MnFe2Co2 (Immm) | GGA-PBEsol (remark: doubtful) | magnetic moment: 0.81 μ_B/atom
CoMn (Pm-3m), (110) surface plane, film thickness 6.0 Å | GGA-PBE | magnetic moment: 1.95 μ_B/atom
L10 CoPt (P4/mmm) | GGA-PBEsol | magnetic moment: 1.10 μ_B/atom [measured: net moment = 1.2 μB/atom]
HfVO4 (Cmmm), (100) surface, 13.1 Å film | GGA-PBEsol | magnetic moment: 0.17 μ_B/atom
Sm (R-3m), (0001) surface plane, film thickness 6.1 Å | GGA-PBE (remark: doubtful) | magnetic moment: 6.53 μ_B/atom
MgNi2O4 (I4_1/a) | r²SCAN | magnetic moment: 0.29 μ_B/atom
CdI2-type FeI2, nanosheet, 3 ML | r²SCAN (remark: not the ground state) | magnetic moment: 1.33 μ_B/atom
CoNiB (Ima2), (010) surface plane, film thickness 9.9 Å | GGA-PBE (remark: doubtful: the run may have ended in a false, metastable or unconverged electronic or spin state) | magnetic moment: 0.18 μ_B/atom
MnZnTe2 (P-3m1), (10-10) surface, 7.1 Å film | DFT-LDA | magnetic moment: 1.16 μ_B/atom
L12 Ni3Al, (111) surface plane, film thickness 6.1 Å | r²SCAN | magnetic moment: 0.31 μ_B/atom
Cu2Sb-type MnAlGe | DFT-LDA | magnetic moment: 0.65 μ_B/atom [measured: saturation moment per atom = 0.567 μB (Cu2Sb type, spontaneous moment)]
FeNiB (Ima2) | r²SCAN | magnetic moment: 0.89 μ_B/atom